Computed values

Experiment gives PbSO3 (P21/m) a volume of 14.77 Å³/atom (diffraction).
Q: What does HSE06 give for PbSO3 (space group P21/m)?
A: The volume is 15.0 Å³ per atom.

Q: What does r2SCAN give for CuLiSi (space group Immm)?
A: The volume is 12.9 Å³ per atom.

Q: What does PBE give for La4O4SeS (space group P2/c)?
A: The net magnetic moment is 0.00 μB per atom.

Q: What does r2SCAN give for GdLi2KN2 (space group P-3m1)?
A: The bulk modulus is 59 GPa.

Q: What does r2SCAN give for CaFe2AsN (space group Cmcm)?
A: The formation energy is -0.68 eV per atom.

Task: estimate the PBE result for PbAgLi2 (space group F-43m).
Answer: density 7.07 g/cm³, energy above competing phases -17 meV/atom, cohesive energy 2.44 eV/atom and states at Fermi level 0.28 per eV per atom

Q: What does r2SCAN give for VGaO4 (space group Pnc2) (without spin polarization)?
A: The density is 5.24 g/cm³ and the cohesive energy is 5.43 eV/atom.

Measurements on AgCsCl3 (I4/mmm) find a volume of 28.23 Å³/atom (diffraction).
Task: estimate the PBE result for AgCsCl3 (space group I4/mmm).
Answer: volume 30.1 Å³ per atom